DFT results

Within r2SCAN, CaSc$_{3}$Fe (Pm$\bar{3}$m) is found to have an average partial charge on calcium by Bader partitioning of 1.13 e, an average partial charge on scandium by Bader partitioning of 0.92 e and an average partial charge on iron by Bader partitioning of -3.89 e.
C$_{12}$H$_{20}$N$_{2}$O$_{2}$ (C2/c) was studied in r²SCAN+rVV10, where its energy above hull (E$_{hull}$) equals 217 meV atom⁻¹, its cohesive energy per atom equals 4.43 eV/atom and its ρ$_{calc}$ equals 1.33 g/cc.
scheelite-type SrMoO4 (I41/a) was studied in r2SCAN, where its ratio of bulk modulus to shear modulus equals 2.06, its longitudinal wave velocity equals 5.08 km/s, its v$_{t}$ equals 2.76 km/s, its mean sound velocity v$_{m}$ equals 3.08 km/s, its characteristic Debye temperature Θ equals 375 K and its κ$_{ph}$,min equals 0.99 W/mK. Measurements on it find a longitudinal speed of sound of 5.079 km/s (Hill average from single-crystal elastic constants, ultrasonic pulse), a transverse speed of sound of 2.83 km/s (298 K, Hill average from single-crystal elastic constants, ultrasonic pulse) and a Debye temperature of 252 K (scheelite, from elastic constants).
Ra$_{5}$Al$_{5}$Pb (P$\bar{6}$m2) was studied in r2SCAN, where its wavelength of the dip in R(λ) equals 430 nm and its reflectivity at the dip equals 51 %.
Within r²SCAN+rVV10 shifted to the HSE06 gap, C12H12Br6N6Re (P-1) is found to have a refractive index at 589 nm in a direction 30° from the a axis of 1.81, a n(589 nm) nearly ⊥ ab of 2.07 and a refractive index at 589 nm in a direction 24° from the b axis of 2.16.
La$_{2}$Rh$_{3}$Ir$_{2}$B$_{4}$ (Fmmm) was studied in r2SCAN, where its calculated E$_{g}$ equals 0.00 eV.
Cs$_{3}$PuF$_{7}$ (Cm) was studied in r²SCAN+U, where its average atomic basin volume of cesium from Bader analysis equals 36.8 Å3, its average atomic basin volume of plutonium from Bader analysis equals 15.8 Å3 and its average atomic basin volume of fluorine from Bader analysis equals 17.3 Å3.
edgarbaileyite (Hg$_{6}$Si$_{2}$O$_{7}$) was studied in r2SCAN, where its modulus of rigidity equals 24.1 GPa, its Young's modulus (Y) equals 64.8 GPa, its Poisson's ratio equals 0.34, its ρ$_{calc}$ equals 8.90 g/cc, its bulk modulus equals 46.1 GPa and its elastic anisotropy (universal index) equals 7.9. When it is measured, the density is 9.13 g/cm³ (edgarbaileyite, X-ray density).
Within r2SCAN, Li2CeMgSe4 (P2/m) is found to have a conduction-band effective mass along b of 12 m₀.
Zr5O2N5 (C2/m) was studied in r2SCAN, where its Zr–O nearest-neighbor distance equals 2.13 Å and its Zr–N nearest-neighbor distance equals 2.18 Å.
Within r²SCAN shifted to the HSE06 gap, K$_{2}$CaTiO$_{4}$ (Pmn2$_{1}$) is found to have a refractive index in the long-wavelength limit of 1.69, an ε$_{∞}$ of 2.87, a refractive index n (λ = 589 nm) of 1.72, a birefringence in the long-wavelength limit of 0.017, a birefringence at 589 nm of 0.020 and an Abbe number of 36.
CoFeSb4O12 (Cmmm) was studied in r²SCAN+U, where its energy above hull (E$_{hull}$) equals 0.0 meV atom⁻¹, its ρ$_{calc}$ equals 6.43 g/cc and its formation energy per atom including spin-orbit coupling equals -1.648 eV/atom.
Within r²SCAN+rVV10, Sn4Se3S (P2/c) is found to have a calculated E$_{g}$ of 0.00 eV. As measured, Sn4Se3S (alloy, Pnma) has a band gap of 0.99 eV (77 K).
Ni$_{2}$FeS$_{4}$ (Fd$\bar{3}$m) was studied in r2SCAN, where its plasma frequency ω$_{p}$ equals 2.22 eV, its square root of the mean-square Fermi velocity equals 2.62 ×10⁵ m/s, its bulk resistivity × electron mean free path equals 27.0 ×10⁻¹⁶ Ω m² and its spin polarization of the current equals -56 %.
Within r2SCAN, Mg$_{2}$Co$_{5}$GeB$_{2}$ (P4/mbm) is found to have a magnitude of the Ge quadrupole coupling constant of 38.5 MHz, a highest ν$_{NQR}$(Ge) of 6.42 MHz, an electric field gradient V$_{zz}$ at B of 0.23 ×10²¹ V/m², a B-site field-gradient asymmetry parameter of 0.96, a magnitude of the B quadrupole coupling constant of 0.222 MHz and a highest ν$_{NQR}$(B) of 0.127 MHz.
Within r2SCAN, Sc$_{3}$Ni$_{7}$B$_{2}$ (P6$_{3}$/mmc) is found to have a volume of 11.9 Å^3/atom.